compound; space group; functional; atomic volume [Å³/atom]; lab value
ZnB2O4; I-42d; r2SCAN; 9.1; -
Ta2SbO6F3; I222; PBEsol; 15.2; -
KBaGaTeO6; F-43m; r2SCAN; 12.4; -
InTaSe2 (indium tantalum selenide); P-6m2; r2SCAN+rVV10; 23.4; -
ScNb3O6 (scandium niobium oxide); P6_322; r2SCAN; 11.9; -
Sc2TeSe; Fd-3m; r2SCAN; 22.9; -
ZnSnP2 (zinc tin phosphide); Pna2_1; r2SCAN+rVV10; 22.4; -
VNiB3; Pmma; r2SCAN; 7.8; -
Y4Ga2N (yttrium gallium nitride); I4/mmm; r2SCAN; 23.3; -
CsK2Bi2Ta3O12; C2/m; r2SCAN; 19.0; -
Ca3TeO6; R3; r2SCAN; 13.4; -
GeSi7C8; F-43m; r2SCAN; 10.5; -
K2LiVO4 (potassium lithium vanadium oxide); C2/m; r2SCAN; 15.0; volume = 15.24 Å³/atom (diffraction)
Cr3Al2C (chromium aluminum carbide); P4_132; HSE06; 12.8; -
CsHfReN4 (cesium hafnium rhenium nitride); R-3m; r2SCAN; 22.5; -
CsLiNi12Sb2O18; C2/m; r2SCAN+U; 11.7; -
Li2Sr3Sc2O5Te2; I4/mmm; r2SCAN; 17.9; -
Ca15ScSbO3(SeO3)15; P1; r2SCANh; 14.0; -
MoBAs; Cmmm; r2SCAN; 14.3; -
SbAs; P2_13; r2SCAN+rVV10; 28.1; SbAs (R-3m): volume = 25.35 Å³/atom (diffraction)
Pd5Pb3 intermetallic; P2/c; r2SCAN; 19.0; -
ZrTl2 intermetallic; P4/mmm; r2SCAN; 29.2; -
BaZn7Pd8F48 (barium zinc palladium fluoride); P-1; r2SCAN0; 12.6; -
Cd4Ta3SbO14; R-3m; HSE06; 12.7; -